Simulation summary

Q: What does G0W0@HSE06 give for Cd5Se4S [P3m1]?
A: The minimum direct energy gap Eg from HSE06-based G₀W₀ is 2.06 eV and the difference between the lowest direct and fundamental band gaps (E_dir − Eg) from G₀W₀ on top of HSE06 is 0.00 eV.

Q: What does G0W0@HSE06 give for Zn2In2O5 [R3m]?
A: The minimum direct energy gap Eg from HSE06-based G₀W₀ is 3.21 eV and the difference between the lowest direct and fundamental band gaps (E_dir − Eg) from G₀W₀ on top of HSE06 is 0.00 eV.

Q: What does G0W0@HSE06 give for ZnInSbSe [R3m]?
A: The minimum direct energy gap Eg from HSE06-based G₀W₀ is 0.35 eV and the difference between the lowest direct and fundamental band gaps (E_dir − Eg) from G₀W₀ on top of HSE06 is 0.00 eV.

Task: estimate the G0W0@HSE06 result for PbGa4O7 [Pmn21].
Answer: minimum direct energy gap Eg from HSE06-based G₀W₀ 6.38 eV and difference between the lowest direct and fundamental band gaps (E_dir − Eg) from G₀W₀ on top of HSE06 0.62 eV

Q: What does G0W0@HSE06 give for alpha-zinc pyrovanadate?
A: The minimum direct energy gap Eg from HSE06-based G₀W₀ is 4.98 eV and the difference between the lowest direct and fundamental band gaps (E_dir − Eg) from G₀W₀ on top of HSE06 is 0.12 eV.

Q: What does G0W0@HSE06 give for Cs2Pb2O3 [I2_13]?
A: The minimum direct energy gap Eg from HSE06-based G₀W₀ is 3.37 eV and the difference between the lowest direct and fundamental band gaps (E_dir − Eg) from G₀W₀ on top of HSE06 is 0.00 eV.

Task: estimate the G0W0@HSE06 result for Y3IrO6 [R-3].
Answer: minimum direct energy gap Eg from HSE06-based G₀W₀ 4.66 eV and difference between the lowest direct and fundamental band gaps (E_dir − Eg) from G₀W₀ on top of HSE06 0.00 eV

Task: estimate the G0W0@HSE06 result for zinc-blende ZnSe [F-43m].
Answer: minimum direct energy gap Eg from HSE06-based G₀W₀ 3.00 eV and difference between the lowest direct and fundamental band gaps (E_dir − Eg) from G₀W₀ on top of HSE06 0.00 eV
In experiments on ZnSe (F-43m), the band gap is 2.82 eV.